Computed values

Formula; Symmetry; Case; Method; Remark; Atomic volume [A^3/atom]; experimental value
V₄Mo; R3̄m; -; DFT (PBEsol); -; 13.4; -
ordered Zr₀.₅Ti₀.₅S₃; Pm; -; HSE06+D3; -; 19.8; -
K₃AuSe₂; R3̄c; -; MS-B86bl; -; 37.6; volume 34.49 Å³/atom (diffraction)
bct Si; I4/mmm; at 6 GPa; HSE06 hybrid DFT; -; 20.0; Si (Fd-3m) at ambient pressure: volume 20.02 Å³/atom (298 K, diffraction)
BaZnGa; P-6m2; -; rSCAN; -; 28.8; -
ordered In₀.₅Ga₀.₅P₀.₅Sb₀.₅; Pmm2; -; WC; -; 27.3; -
C40 NbSi₂; -; -; HISS; -; 14.3; volume 14.60 Å³/atom (diffraction)
YSc₃In₂N₆; P3m1; -; r2SCAN meta-GGA; -; 12.4; -
Hf₂S; P6₃/mmc; -1.5% biaxial strain in the (0001) plane; MACE-MPA-0 (machine-learned potential); -; 19.2; -
Ta2PtPd; Amm2; -; r2SCAN+SOC; -; 16.4; -
FeIn2; Fmmm; -; r2SCAN meta-GGA; not the ground state; 19.8; -
BeZnSnPbAs₄; I4̄; -; HSE12; -; 24.2; -
Na3ClBr2; P-3m1; -; DFT (PBEsol); -; 24.6; -
CaBi₂ZrO₆; R3̄; -; HISS; -; 15.3; -
Mg₂InNbO₆; R3; -; r2SCAN-L; -; 11.2; -
TaAu₅; C2/m; at 9 GPa; DFT-LDA; -; 16.1; -
V₂RhC; R3m; -; DFT (PBEsol); -; 11.2; -
ordered Rb₀.₅K₀.₅O₃; C2/m; -; DFT-LDA; -; 15.4; -
chalcopyrite AgAlTe₂; -; -; r2SCAN+SOC; -; 30.7; volume 29.31 Å³/atom (diffraction)
CrS; P6₃/mmc; -; r2SCAN+rVV10; not the ground state; 16.4; volume 14.81 Å³/atom (diffraction)
CdAgPO4; I-4; -; r2SCAN+D3(BJ); -; 15.5; -
delafossite AgInO₂; -; -2.4% uniaxial strain along [1-100]; r2SCAN meta-GGA; -; 14.6; unstrained AgInO2 (R-3m): volume 14.63 Å³/atom (diffraction)
TlInPbBr2I2; Cm; -; r2SCAN meta-GGA; -; 39.3; -
Rb2SeSO5; P1; -; DFT-LDA; -; 19.3; -
ScRhNiCd; F-43m; -; r2SCAN meta-GGA; -; 15.7; -
GaAlB3N5; R3m; at 20 GPa; DFT-LDA; -; 7.2; -
AgZnAlSe₃; P1; -; HSE06 hybrid DFT; -; 24.3; -
CdCl₂; P3m1; -; DFT-LDA; -; 23.3; CdCl2 (R-3m): volume 24.94 Å³/atom (diffraction)
MgZn₂S₃; I4̄m2; at 3 GPa; vdW-DF3-opt1; -; 19.6; -
CdZn3Te4; Amm2; -; r2SCAN meta-GGA; -; 30.2; -
AgCdInS₃; Cm; -; r2SCAN meta-GGA; -; 24.9; -
Mg2NbCu3; P4/mmm; -; DFT (PBEsol); -; 14.8; -